| formula | symmetry | system | experiment | theory | remark | result |
|---|---|---|---|---|---|---|
| Li5AgS4 | #12 | - | - | TM | doubtful: the gap is so narrow that the bands may be inverted | effective mass of electrons 0.53 mₑ |
| Ti2Au2AlTl | P-4m2 | - | - | r²SCAN+rVV10 | doubtful | effective mass of electrons 0.71 mₑ |
| AgGaOS | #14 | - | - | HSE06 | - | calculated energy gap 1.80 eV |
| Ti2S3Se | #156 | - | - | rev-vdW-DF2 | - | heat of formation -1.26 eV atom⁻¹ |
| La | I4/mmm | - | - | PBEsol+D3 | - | DOS near E_F (about ±0.2 eV) 1.759 states/eV per atom; ⟨v_F⟩ 4.453 10⁵ m/s |
| Al5P4Sb | R3m | +1.5% uniaxial strain along [0001] | - | GFN1-xTB (tight binding) | - | volume per atom 22.2 Å³/atom |
| carbon ditelluride | #64 | - | - | r²SCAN+D3(BJ) | - | longest C–neighbour distance in the first coordination sphere 1.907 Å |
| K2BaMnV2O8 | #164 | - | volume 15.02 Å³/atom (293 K, diffraction) | PBEsol | - | volume per atom 14.4 Å³/atom |
| rock-salt PbTe | Fm-3m | +2.4% shear strain between [110] and [001] | - | LDA | - | ΔE vs. the undeformed cell 0.927 meV atom⁻¹; shear stress 0.384 GPa |
| YCo2NiGa4 | #166 | uniaxial strain ε = -1% along [0001] | - | MACE-MPA-0 (machine-learned potential) | - | ΔE vs. the undeformed cell 0.628 meV atom⁻¹; axial stress under uniaxial loading (tensile positive) -1.312 GPa |
| MgHgGe2P4 | #82 | uniaxial strain ε = +2.4% along [001] | - | LAK | - | E_onset (α = 10 μm⁻¹) 2.397 eV; 589 nm reflectivity 34.00 %; real refractive index (589 nm) 3.790; absorption index k at 589 nm 0.162; real refractive index (193 nm) 1.737; absorption index k at 193 nm 2.337 |
| W2Si3C5 | Imm2 | -1.5% uniaxial strain along [010] | - | MACE-MPA-0 (machine-learned potential) | - | ΔE vs. the undeformed cell 1.573 meV atom⁻¹; axial stress under uniaxial loading (tensile positive) -2.945 GPa |
| NiCo | #51 | under 9 GPa | NiCo (alloy, Fm-3m) at ambient pressure: ordered moment 1.8 μB (for Co, neutron diffuse scattering) | PBEsol+SOC | - | DOS near E_F (about ±0.4 eV) 1.073 states/eV per atom; largest on-site spin moment 1.657 μB; maximum absolute local orbital moment 0.068 μB |
| InB3AsPSb2 | I212121 | - | - | PBEsol | - | volume per atom 18.4 Å³/atom |
| B20 PtAl | P213 | - | - | PBEsol+SOC | - | DOS near E_F (about ±0.2 eV) 0.202 states/eV per atom |
| LaCu4Sn2 | I4/mcm | - | - | r2SCAN | - | second-order elastic constant C33 227.0 GPa; second-order elastic constant C44 37.55 GPa; Voigt-Reuss-Hill Poisson ratio ν_VRH 0.327; v_L (polycrystal) 4.285 km/s; isotropic aggregate V_S 2.174 km/s; θ_D from elastic constants 275.7 K |
| UNiP2 | P4/nmm | +1.5% biaxial strain in the (001) plane | - | PBEsol | - | perpendicular strain ε_⊥ along the (001) normal -1.843 % |
| Sc4PSe3 | #139 | in the unit cell of Sc4AsSe3 | - | SevenNet-0 (machine-learned potential) | - | VRH shear modulus G 32.11 GPa; polycrystalline Young's modulus (Hill) 83.48 GPa; second-order elastic constant C11 140.1 GPa; second-order elastic constant C12 35.12 GPa; second-order elastic constant C13 33.62 GPa; second-order elastic constant C33 140.6 GPa |
| MgCd3O4 | Cmmm | Immm order | - | N12 | - | volume per atom 12.1 Å³/atom |
| AuCuO | #11 | (100)-plane biaxial strain: +0.5% | - | HSE06 | - | longest O–neighbour distance in the first coordination sphere 2.062 Å |
| gahnite (zinc aluminate) | - | uniaxial strain ε = -1% along [110] | - | LAK | doubtful | harmonic mean of the directional hole effective masses 1.038 mₑ |
| HfTiVSe6 | Cm | -3% uniaxial strain along [010] | - | r²SCAN+D3(BJ) | - | volume per atom 22.1 Å³/atom |
| lithium azide | #166 | sheared by +2.25% between the [0001] and [1-100] axes | - | HSE06 | - | calculated min. direct gap 5.408 eV |
| Pt2Al | #51 | (001)-plane biaxial strain: +1.5% | - | r2SCAN | - | longest Al–neighbour distance in the first coordination sphere 3.020 Å; perpendicular strain ε_⊥ along the (001) normal -1.177 % |
| Ru5Ni4 | #139 | - | - | SevenNet-l3i5 (machine-learned potential) | - | second-order elastic constant C44 109.0 GPa; Voigt-Reuss-Hill Poisson ratio ν_VRH 0.377; v_L (polycrystal) 5.883 km/s; isotropic aggregate V_S 2.614 km/s; θ_D from elastic constants 377.5 K |
| Ca2Ag2AlSn3 | Cm | at 0.5 GPa | - | PBEsol | - | bulk elastic modulus 61 GPa |
| Be3Zn3S4Te2 | #156 | (0001)-plane biaxial strain: -0.75% | - | HSE06 | - | calculated energy gap 2.35 eV |
| CsCdAlP2 | #12 | - | - | HSEsol | - | calculated energy gap 1.65 eV |
| Tl2PbGe2Te4 | #12 | - | - | SevenNet-0 (machine-learned potential) | - | heat of formation -0.24 eV atom⁻¹ |
| Ni7Zn | #225 | - | - | TM | - | volume per atom 10.6 Å³/atom |
| Y2FeAu | #123 | (001)-plane biaxial strain: +1.5% | - | LDA+SOC | doubtful | magnetic moment per atom 0.03 Bohr magnetons per atom |
| Sr2TeSe2 | #139 | under 2 GPa | - | PET-MAD-S 1.6+D3(BJ) (machine-learned potential) | - | volume per atom 28.7 Å³/atom |